## ScAuGa (C2/m)
DFT (r2SCAN) results
density of states within about 0.2 eV of the Fermi level: 0.377 states/eV per atom
energy relative to the P-6m2 structure: 16.32 meV/atom

## Ag1 Au2 Sb1 (P4/mmm)
DFT (PBEsol) results
density of states within about 0.2 eV of the Fermi level: 0.371 states/eV per atom

## Bi1 Cu2 H4 S2 Sb1 (Amm2)
DFT-LDA results
density of states within about 0.2 eV of the Fermi level: 0.055 states/eV per atom

## Cd2 Mg1 Se4 Sn1 (Imm2)
DFT (r2SCAN) results
density of states within about 0.2 eV of the Fermi level: 0.082 states/eV per atom

## In1 N1 Sc2 (R-3m)
DFT-LDA results
density of states within about 0.2 eV of the Fermi level: 0.541 states/eV per atom
mean Fermi velocity: 4.311 10⁵ m/s

## C1 N1 V1 W1 (P3m1), -0.8% uniaxial strain parallel to [1-100]
DFT (r2SCAN) results
density of states within about 0.2 eV of the Fermi level: 0.538 states/eV per atom
energy relative to the unstrained cell: 0.827 meV/atom
uniaxial stress, positive in tension: -3.397 GPa

## CuGe4Se3Te2 (I4mm)
DFT (r2SCAN) results
density of states within about 0.2 eV of the Fermi level: 0.386 states/eV per atom

## Ca2RhZnO6 (C2/m), at 10 GPa
WC results
density of states within about 0.2 eV of the Fermi level: 0.455 states/eV per atom
spin polarisation near the Fermi level: -11.18 %
largest spin moment on one atom: 1.056 μB

## Au1 Cu4 In1 (Cmmm)
r2SCAN+rVV10 results
density of states within about 0.2 eV of the Fermi level: 0.283 states/eV per atom

## Ca2 Fe1 Mo1 O6 (P4/mmm)
TASK results
density of states within about 0.2 eV of the Fermi level: 0.271 states/eV per atom
spin polarisation near the Fermi level: 14.09 %
largest spin moment on one atom: 4.167 μB
expt.: Ca2 Fe1 Mo1 O6 (P21/c): ordered moment 4 μB (for Fe, neutron diffraction)

## Ni1 P1 W1 (P-62m)
hybrid DFT (HSE06) results
density of states within about 0.2 eV of the Fermi level: 0.558 states/eV per atom

## Co1 Ni1 P4 W2 (P-3m1), [0001], [1-100] shear strain component = +3%
DFT (r2SCAN) results
density of states within about 0.2 eV of the Fermi level: 0.309 states/eV per atom
energy relative to the unstrained cell: 6.095 meV/atom
shear stress: 4.955 GPa

## Ti4N (Cmce)
GAM results
density of states within about 0.2 eV of the Fermi level: 0.662 states/eV per atom

## Zr2MoC2 (P-6m2)
hybrid DFT (HSE06) results
density of states within about 0.2 eV of the Fermi level: 0.286 states/eV per atom

## Au2 Rh7 (P-31m)
LDA (VWN) results
density of states within about 0.2 eV of the Fermi level: 1.687 states/eV per atom

## Al1 B4 Cr1 Mn2 (Pmmm)
DFT-LDA results
density of states within about 0.2 eV of the Fermi level: 0.689 states/eV per atom